Q: What does Boltzmann equation in PET-MAD, on a structure that the potential relaxed and DFT didn't give for Bi2Sr2Ba [P-3m1, no. 164] (temperature: 300)?
A: The relative weight of the Wigner coherence term in κ_lat at 300 K (BTE with an ML interatomic potential) is 3 %, the four-phonon scattering fraction for heat-carrying phonons at 300 K (BTE, MLIP) is 11 % and the phonon mean-free-path at a normalised accumulated thermal conductivity of 0.5 at 300 K (Peierls–Boltzmann equation, ML interatomic potential) is 20.9 nm.

Task: estimate the DFT-PBE result for FeKCl4 [Ama2, no. 40].
Answer: ΔEf -1.28 eV/atom

Task: estimate the DFT-r2SCAN result for BiAgCs2Cl6 double perovskite [Fm-3m, no. 225].
Answer: bulk modulus K 28 GPa

Q: What does r2SCAN+D4 give for SiI2Br [C2/m]?
A: The ΔEf is -0.55 eV/atom.

Q: What does r2SCAN+rVV10 give for PtNa2O3 [C2/m, no. 12]?
A: The mass density is 7.25 g/cc, the formation energy with respect to competing phases is 7 meV atom⁻¹ and the E_coh is 4.18 eV/atom.

Q: What does DD-RSH-CAM with spin-orbit coupling give for InTlCl2 [P2_1/m, no. 11]?
A: The calculated band gap is 2.39 eV.

Q: What does HSE06 under pressure (with r2SCAN+rVV10's cells and pressures) give for Au2SrS2 [I4_1/amd, no. 141]?
A: The derivative of the minimum direct HSE06 bandgap with respect to ln V is 5.24 eV.

Task: estimate the r2SCAN+rVV10 result for Cs2Se2 [Pbam, no. 55].
Answer: magnetic moment per atom 0.00 μB/atom

Q: What does DFT-r2SCAN give for ordered Cs0.5Na0.5Si [C2/c, no. 15]?
A: The ΔEf is -0.12 eV/atom.

Task: estimate the HSEsol result for rock-salt SrO.
Answer: V/N 16.6 A^3/atom
As measured, it has a volume of 14.99 Å³/atom (diffraction).

Task: estimate the DFT-r2SCAN result for Nb2NiN2 [I4/mmm, no. 139].
Answer: mass density 8.30 g/cc, formation energy with respect to competing phases 153 meV atom⁻¹, E_coh 6.33 eV/atom and density of states at the Fermi level 0.41 per eV per atom

Q: What does PET-MAD corrected by r2SCAN, by classical dynamics give for tetragonal LaVO4 [I41/amd] (temperature: 1200)?
A: The average coefficient of linear thermal expansion between 300 K and 1200 K from MD simulations using a DFT-corrected machine-learning potential is 5.6 ×10⁻⁶ K⁻¹.

Task: estimate the DFT-PBE result for Li2MgSn [Fm-3m].
Answer: V/N 18.7 A^3/atom

Task: estimate the r2SCAN+rVV10 result for MnTa3S6 [P6322].
Answer: magnetic moment per atom 0.43 μB/atom

Task: estimate the r2SCAN+rVV10 result for NbUO4Cl2 [P-1, no. 2].
Answer: site magnetic moment (max.) 0.86 μB, saturation magnetisation μ_0M_s 0.00 T and energetic preference for ferromagnetism over the lowest-lying alternative ordering -4 meV per magnetic atom

Task: estimate the DFT-r2SCAN result for Cu4PtY [F-43m, no. 216].
Answer: magnetic moment per atom 0.00 μB/atom

Q: What does r2SCAN+rVV10 give for Ti3Na2Br8 [R3m, no. 160]?
A: The ΔEf is -1.45 eV/atom.

Q: What does DFT-r2SCAN give for U2SbN2 [I4/mmm, no. 139]?
A: The site magnetic moment (max.) is 1.37 μB, the saturation magnetisation μ_0M_s is 0.37 T, the absolute value of the spin polarization at EF is 98 % and the energetic preference for ferromagnetism over the lowest-lying alternative ordering is 29 meV per magnetic atom.

Q: What does a learned potential, on a structure that the potential relaxed and DFT didn't give for MnLiO2 [Cm, no. 8]?
A: The V_MLIP (MLIP-relaxed geometry, not DFT-relaxed) is 9.85 A^3/atom, the MLIP formation energy (MLIP-relaxed structure, no DFT relaxation) is -2.168 eV/atom and the energy relative to competing phases from a machine-learning potential, on a geometry optimized with the potential but not with DFT is 38 meV atom⁻¹.
In the lab, MnLiO2 (Pmmn) shows a volume of 9.17 Å³/atom (diffraction) and a formation enthalpy of -839.4 kJ/mol (powder, 300 K).

Task: estimate the DFT-r2SCAN result for perovskite-type Rh3LuB.
Answer: magnetic moment per atom 0.09 μB/atom

Task: estimate the DFT-HSE06 result for Ra2NaIO6 [Fm-3m, no. 225].
Answer: calculated band gap 4.32 eV

Q: What does DFT-r2SCAN give for Be3Sc4Ge4 [R3m, no. 160]?
A: The V/N is 16.5 A^3/atom.

Task: estimate the r2SCAN+rVV10 result for PbAl2Te4 [P4/nbm].
Answer: magnetic moment per atom 0.00 μB/atom

Q: What does DFT-r2SCAN give for Sc4Sn3S12 [P2/m]?
A: The mass density is 3.51 g/cc and the E_coh is 4.55 eV/atom.